Calculated properties

formula & symmetry & functional & result & expt. \\
\hline
PtCo$_3$N & #221 & r²SCAN & crystallographic density D$_x$ 11.77 g cm⁻³; E$_{hull}$ (compound itself excluded from the hull) 58 meV/atom; cohesive energy (E$_{coh}$) 4.97 eV atom⁻¹; Fermi-level density of states 0.86 per eV per atom & - \\
Hf$_2$PbRaS$_6$ & #146 & r2SCAN+rVV10 & static dielectric constant 53.4 & - \\
AgYS$_2$ & #166 & HSE & computed electronic band gap 2.99 eV & - \\
MgK$_2$Cl$_4$ & #139 & r²SCAN & crystallographic density D$_x$ 2.13 g cm⁻³; E$_{hull}$ (compound itself excluded from the hull) 9 meV/atom & - \\
Tl$_2$(C$_3$H$_6$)(B$_{12}$H$_{12}$) & #1 & r2SCAN+rVV10 & heat of formation -0.17 eV atom⁻¹ & - \\
Cu$_3$Na$_3$P$_2$ & #166 & r2SCAN+rVV10 & static dielectric constant 18.6 & - \\
Ca$_6$CBi$_2$O & #225 & r2SCAN+rVV10 & heat of formation -1.26 eV atom⁻¹ & - \\
RhLaGe$_2$ & #63 & PBEsol with the coupling to phonons & Sommerfeld coefficient 6.74 mJ/(mol K²) & - \\
Mg2In & I41/amd & r²SCAN & crystallographic density D$_x$ 4.04 g cm⁻³; E$_{hull}$ (compound itself excluded from the hull) 12 meV/atom; cohesive energy (E$_{coh}$) 2.06 eV atom⁻¹; Fermi-level density of states 0.33 per eV per atom & - \\
AgLi$_2$Cl$_3$ & #164 & r2SCAN, at 300 K with vibrations & phonon-corrected volume V at 300 K from the r2SCAN meta-GGA 19.18 Å3/atom & - \\
GeAs$_2$Te$_4$ & #166 & r2SCAN+rVV10 with independent particles and r2SCAN+rVV10's gap & independent-particle electronic dielectric constant 71.17; variation of the optical absorption onset with polarisation 0.00 eV & - \\
LBO (LiB$_3$O$_5$) & - & r²SCAN & volume 8.9 Å3/atom & volume 8.91 Å³/atom (273 K, diffraction) \\